ordered Mg₀.₂₅Hg₀.₂₅Zn₀.₅Se₀.₇₅S₀.₂₅ (space group Cm) | r²SCAN | average electron effective mass 0.13 m_0
lithium thallium zinc selenide (LiTlZnSe₂) (space group P3m1) | LDA | bulk elastic modulus 44 GPa
titanium nickel arsenide (Ti₂NiAs) (space group P2₁/m) | HSE06 (remark: doubtful: it includes the strain energy of another functional's geometry) | formation energy per atom -0.77 eV per atom
barium silver bismuth selenide (BaAgBiSe₃) (space group P2₁/m), (010) facet, thickness t = 6.4 Å | HISS | theoretical lowest direct band-gap energy E_dir 1.880 eV
gamma-GaSe | LDA | theoretical widest DOS gap near the Fermi level E_F 0.738 eV | theoretical energy of the lowest unoccupied state relative to the highest occupied state 0.738 eV; vs measured: band gap 2.0 eV
Pd₄Ag₅ intermetallic (space group C2/m), point defect Cu_Pd (next to 8 Ag and 4 Pd), 1-in-16 replacement | r²SCAN+SOC | mean density of states in a window of roughly ±0.4 eV centred on E_F 0.352 states/eV per atom
L10 NiPt (space group P4/mmm), point defect Cr_Ni, 1-in-16 replacement | r²SCAN | a 2.709 Å | cell length c 3.595 Å | mean distance between the dopant and its 12 nearest neighbours 2.664 Å | relative change in volume per atom 0.541 %
Ti₃PdNi₂ intermetallic (space group P4/mmm), (101) facet, thickness t = 10.8 Å | vdW-DF2 | WF 3.95 eV
Zr₃Zn₄In₂ intermetallic (space group C2/m) | PET-OMat-S (machine-learned potential) (remark: without LO-TO splitting) | highest-frequency Γ mode without LO–TO splitting 222 1/cm
YRh₄Ga₆ intermetallic (space group P-6m2) | HSE06 | mean density of states in a window of roughly ±0.4 eV centred on E_F 0.309 states/eV per atom
V₁₁Cr intermetallic (space group Cmmm) | SevenNet-l3i5 (machine-learned potential) | bulk elastic modulus 185 GPa
barium calcium ruthenium oxide (Ba₃CaRu₂O₉) (space group P-3m1), point defect Cu_Ru, 16.7% Cu-doped | PBEsol+DMFT | long-time d-shell moment in the paramagnet (maximum over sites) 1.981 μ_B | largest instantaneous d-electron local moment 2.431 μ_B
WRh₄Pt₄ intermetallic (space group I4/mmm), (110) facet, thickness t = 11.5 Å | MACE-MPA-0 (machine-learned potential) | γ_surf 2.06 J/m2
full-Heusler HfNi2Sn (space group Fm-3m), Sc substituting for Hf, 1 in 8 | r²SCAN+SOC | mean density of states in a window of roughly ±0.4 eV centred on E_F 0.512 states/eV per atom
NbRh intermetallic (space group P4/mmm), point defect Sb_Rh, 1-in-16 replacement | SOGGA | mean density of states in a window of roughly ±0.4 eV centred on E_F 0.787 states/eV per atom
EuAuAs (space group P63/mmc), (11-20) surface, 8.8 Å film | HSE06 | magnetization M 2.33 μB per atom
Ag7AuAlGeSb (space group Cm) | r²SCAN | volume 17.9 Å³/atom
Ti2NiAl (space group I4/mmm) | PET-OMat-S (machine-learned potential) | elastic tensor component C44 90.04 GPa | ν_H 0.313 | v_L (polycrystal) 6.245 km s⁻¹ | polycrystalline shear wave velocity 3.255 km s⁻¹ | Debye temperature (elastic) 442.6 K
Cu₃AgGe₂S₆ (space group P1) | BEEF-vdW (remark: doubtful: it includes the strain energy of another functional's geometry) | Cu₂GeS₃–Ag₂GeS₃ mixing energy (Imm2 endmembers as reference) 7.600 meV per atom
Na2Li2PbSb2, (10-11) film, about 8 Å thick (on the ordered crystal's own axes), with Cu for the outermost Li | HSE06 | VBM depth below vacuum 4.07 eV
SnGe₂As₄ (space group P-42m) | TM | theoretical energy of the lowest unoccupied state relative to the highest occupied state 0.179 eV
ordered LaCd₀.₅Zn₀.₅PO (space group P-4m2) | PBEsol | theoretical energy band gap 0.86 eV
Y₂Fe₂CSn₂ (space group C2/m) | r²SCAN | bulk elastic modulus 101 GPa
4H hexagonal Ag(10-11) slab, thickness t = 6.6 Å | r²SCAN | γ_surf 1.00 J/m2; vs measured: Ag (Fm-3m): mean surface energy 1.14 J/m²
Nb₄GeSe₈ (space group P-1), point defect Ge_Nb× (site 1 of 2), calculated in a cell of 26 atoms | rVV10 | mean density of states in a window of roughly ±0.4 eV centred on E_F 0.459 states/eV per atom
titanium sulfide (TiS₂) (space group I4₁/amd), point defect Nb_Ti, 1-in-8 replacement | HSE06 | theoretical energy of the lowest unoccupied state relative to the highest occupied state 0.000 eV
Ba4PdCuZn2 (space group P-6m2) | HSE06 | theoretical energy band gap 0.00 eV
manganese chromium cobalt germanide (Mn₃Cr₅Co₄Ge₄) (space group P-43m) | PBEsol (remark: doubtful) | magnetization M 0.44 μB per atom
Cu₆ZnGa intermetallic (space group P-6m2) | r²SCAN | a 5.139 Å | cell length c 4.197 Å
MnCrPt₆ intermetallic (space group P4/mmm) | HSE06 | theoretical energy band gap 0.00 eV
ordered AgGaSe₀.₅Te₁.₅ (space group C2) | MS0 | harmonic mean of the directional hole effective masses 0.130 m_0
MgYPd₂ intermetallic (space group P4/mmm), (110) facet, thickness t = 7.1 Å | HSE06 | WF 3.55 eV